Computed values

Formula, Symmetry, System, Functional, Remark, Result, experiment
La4Y4Sc, I4/mmm, -, vdW-DF, without LO-TO splitting, highest Γ-point phonon frequency 139 cm-1, -
Zr3GaSe, Cmcm, -, optPBE-vdW, -, cell volume per atom 21.5 A^3/atom, -
diamond cubic Si (311) surface, -, "slab thickness 6.6 Å, H-passivated", r²SCAN, -, conduction band minimum below the vacuum level 3.34 eV, -
full-Heusler MnCo2Al, -, "gold-for-cobalt substitution, 1 of 16 replaced", GGA-PBEsol, -, length of lattice vector a 5.676 Å; average distance from the dopant site to its 8 nearest neighbors 2.555 Å; per-atom volume change ΔV/V0 2.733 %, -
ordered NaBr0.2I0.8 (001) surface, I4/mmm, thickness t = 15.8 Å, r²SCAN, -, ionization potential (IP) 6.29 eV, -
SrZn3 (100) surface, C2/m, thickness t = 15.2 Å, r²SCAN, -, electronic density of states near the Fermi level (within about 0.4 eV) 0.495 states/eV per atom, -
ordered AlP0.625As0.375, Cm, "silicon-for-phosphorus substitution (site 3 of 4), 1 of 10 replaced", r²SCAN, -, length of lattice vector a 12.97 Å; b-axis length 7.805 Å; c lattice constant 6.819 Å; average distance from the dopant site to its 4 nearest neighbors 2.441 Å; per-atom volume change ΔV/V0 0.849 %, -
BaAuIn2Si, I4mm, -, r²SCAN, -, length of lattice vector a 4.661 Å; c lattice constant 11.62 Å; theoretical density 7.789 g/cc; mean distance to the closest neighbouring atom 2.818 Å; shortest interatomic distance 2.467 Å, -
CdCl2-type CdBr2, -, "2D sheet, 2-layer stack", r2SCAN+D3(BJ), -, mean distance to the closest neighbouring atom 2.788 Å; distance between the outermost atomic planes 9.501 Å; average interlayer spacing 6.351 Å, -
La2PdPtSi2, Pc, -, AM05, -, calculated band-gap energy 0.00 eV, -
Nb2WMo4, R3m, -, r2SCAN+SOC, -, electronic density of states near the Fermi level (within about 0.4 eV) 0.482 states/eV per atom, -
RhCo2Al4, R-3m, "(10-11) surface, 10.4 Å film", vdW-DF, doubtful: it includes the strain energy of another functional's geometry, surface energy γ 1.92 J/m², -
ordered Zn0.8Cd0.2S0.8Se0.2, I-4, -, GGA-PBEsol, -, excess enthalpy over a mechanical mixture of I-4 Cd5S4Se and I-4 Zn5S4Se 4.177 meV/atom; mh* (harmonic average over directions) 0.314 mₑ, -
Bi2SeO6, Ccce, "(110) surface, 10.7 Å film", rVV10, -, conduction band minimum below the vacuum level 3.98 eV, -
Hf6Fe5Ni, Immm, -, r²SCAN, -, bulk modulus B 178 GPa, -
RhPt4, -, "(110) surface slab, t_film ≈ 9 Å, surface ∥ parent {210}_cubic, outermost Pt → Pd", GGA-PBEsol, -, work function φ 5.02 eV, -
Rh3Pt7 (100) surface, C2/m, thickness t = 13.7 Å, r2SCAN+SOC, -, electronic density of states near the Fermi level (within about 0.2 eV) 1.621 states/eV per atom, -
CuHg2BSe3S, P1, -, vdW-DF-cx, doubtful: it includes the strain energy of another functional's geometry, excess enthalpy over a mechanical mixture of I-4 CuHg2BS4 and I-4 CuHg2BSe4 -1.832 meV/atom, -
CrRu5Al4 (110) surface, P4/mmm, thickness t = 4.2 Å, GGA-PBEsol, doubtful, spin polarisation near the Fermi level -13.63 %, -
Hf6Sb2As, P-62m, "(10-10) surface, 12.9 Å film", GGA-PBEsol, "doubtful: the cells may differ in a second way, such as a distortion that only some of them made, so their differences needn't come from the stated change", electronic density of states near the Fermi level (within about 0.2 eV) 0.668 states/eV per atom, -
Ca2Pd4SnSi3, P-4m2, "Ge substituting for Si (5-fold site), 1 in 12", r2SCAN-L, doubtful: it includes the strain energy of another functional's geometry, ΔE_sub 0.12 eV, -
PdNi2InSb, P3m1, -, PET-OMat-S (machine-learned potential), -, bulk modulus B 119 GPa, -
MgPd4Sn2, R-3m, -, r²SCAN, -, electronic density of states near the Fermi level (within about 0.2 eV) 0.443 states/eV per atom, -
β-V2O5, P21/m, -, HSE06+D3, -, "length of lattice vector a 6.273 Å; b-axis length 3.524 Å; c lattice constant 7.396 Å; theoretical density 3.695 g/cc; mean distance to the closest neighbouring atom 1.679 Å; ∠(a, c) of the conventional cell 89.64 °", "a = 7.114 Å (beta, monoclinic high-pressure polymorph, powder, crystal structure data from earlier work, on the paper's own axes); V2O5 (Pmmn): density = 3.35 g/cm³ (298 K)"